DFT results

* BaO [P63/mmc]: TPSS atomic volume 24.9 Å3/atom
* SnGe [I212121]: HSE06 hybrid DFT atomic volume 28.7 Å3/atom
* tetragonal MnIrCaSi2 [I-4m2]: PET-OMat-S (machine-learned potential) atomic volume 16.6 Å3/atom
* orthorhombic ZnMgSiO4 [Cmc21]: LC-ωPBE atomic volume 8.7 Å3/atom
* Pd2Cd3 [P-3m1]: optB88-vdW atomic volume 20.2 Å3/atom
* tetragonal Mg4Ag3RbSb4 [I4mm]: MS-B86bl atomic volume 32.2 Å3/atom
* tetragonal BiSn3Cd2Au4Sb2 [I-42m]: GGA-PBEsol atomic volume 24.6 Å3/atom
* orthorhombic Ag4HfMg [Cmmm], at a pressure of 1.5 GPa: HSE03 atomic volume 18.0 Å3/atom
* rhombohedral Ge3C [R-3m]: HSE06 hybrid DFT atomic volume 17.2 Å3/atom
* tetragonal MnCrCaP2 [I-4m2], biaxially strained by -1.5% in the (100) plane: PET-OMat-S (machine-learned potential) atomic volume 15.4 Å3/atom
* tetragonal zinc aluminum selenide [I-42m], biaxially strained by -2% in the (110) plane: HSE06 hybrid DFT atomic volume 23.4 Å3/atom [observed: unstrained ZnAl2Se4 (I-4): volume 23.58 Å³/atom (diffraction)]
* rhombohedral Al3NiTa2 [R-3m]: rVV10 atomic volume 15.0 Å3/atom
* monoclinic CoZr2Si2 [C2/m]: GGA-PBEsol atomic volume 15.6 Å3/atom
* tetragonal GaSc2N3 [I4/mmm], biaxially strained by +2% in the (001) plane: HSE06 hybrid DFT atomic volume 11.1 Å3/atom
* Sc3Cu2Zn [P4/mmm], +1% uniaxial strain along [110]: rMS-RPBEl atomic volume 18.0 Å3/atom
* Sn2S3Te [C2/m]: r2SCAN+D3(BJ) atomic volume 26.5 Å3/atom
* rhombohedral MgCaAsCl [R-3m], at a pressure of 3 GPa: r2SCAN+D3(BJ) atomic volume 22.5 Å3/atom
* orthorhombic HgMgS2 [Pmc21]: AM05 atomic volume 24.2 Å3/atom
* rhombohedral Ba2GeI6 [R-3m]: DFT-LDA atomic volume 42.1 Å3/atom
* CoPbF6 [R-3]: PET-OMat-S (machine-learned potential) atomic volume 15.3 Å3/atom
* trigonal Sn2AgCo [P-3m1]: DFT-LDA atomic volume 18.4 Å3/atom
* tetragonal Ga2InAs3 [I-4m2]: r2SCAN meta-GGA atomic volume 24.6 Å3/atom
* Ca2Ta2O7 [C2/m]: DFT-LDA atomic volume 15.4 Å3/atom [observed: Ca2Ta2O7 (Fd-3m): volume 12.67 Å³/atom (diffraction)]
* cubic RbCs2AsF6 [Fm-3m]: PET-MAD-S 1.6 (machine-learned potential) atomic volume 20.9 Å3/atom
* orthorhombic TiZrHf2Si2 [Fmm2]: TM atomic volume 17.8 Å3/atom
* orthorhombic Ti2HfN [Cmmm]: HSE03 atomic volume 14.8 Å3/atom
* monoclinic GaIn3N2As2 [Cm], biaxially strained by -1% in the (010) plane: HSE06 hybrid DFT atomic volume 19.5 Å3/atom
* monoclinic GaInB2P3Sb [Cm]: HSEsol atomic volume 17.8 Å3/atom
* tetragonal Al3CuIr [I4mm]: optB88-vdW atomic volume 14.4 Å3/atom
* CuPd2In [Fm-3m]: optB88-vdW atomic volume 15.9 Å3/atom
* tetragonal HgAg2GeSe4 [I-4]: HISS atomic volume 26.4 Å3/atom
* rhombohedral Te2Se [R3m], biaxially strained by -2.4% in the (0001) plane: rev-vdW-DF2 atomic volume 29.8 Å3/atom